Crystal & Space group & Method & Remark & Average volume per atom [Å³/atom] & observed \\
\hline
AlN$_{3}$Sc$_{2}$ & C2/m & PET-MAD-S 1.6 (machine-learned potential) & - & 10 & - \\
AlCuTi$_{2}$ & Pmmm & EAM (force field) & doubtful: it relaxed to a cell whose proportions differ from the given one's by over 8% & 16 & - \\
AlGaO$_{3}$ & R$\bar{3}$ & r2SCAN & - & 9 & - \\
Cd$_{4}$SSe$_{3}$ & P$\bar{4}$3m & r2SCAN & - & 28 & - \\
In3GaN3As & P3m1 & PET-OMat-S (machine-learned potential) & - & 18 & - \\
CsCl-type RuZr & - & PBE & - & 18 & volume 17.21 Å³/atom (diffraction) \\
Pt2AgCu3 & Amm2 & PBEsol & - & 14 & - \\
InBi & P4/nmm & PBEsol & - & 29 & volume 29.88 Å³/atom (diffraction) \\
TaW & Imma & PBE & - & 17 & - \\
BBaCuLaO$_{5}$ & P4bm & SevenNet-l3i5 (machine-learned potential) & - & 13 & volume 12.96 Å³/atom (diffraction) \\
HInO2 & Pmn21 & r2SCAN & - & 10 & volume 9.80 Å³/atom (diffraction) \\
NiRh3Cu2Al2 & Fmm2 & PBEsol & - & 13 & - \\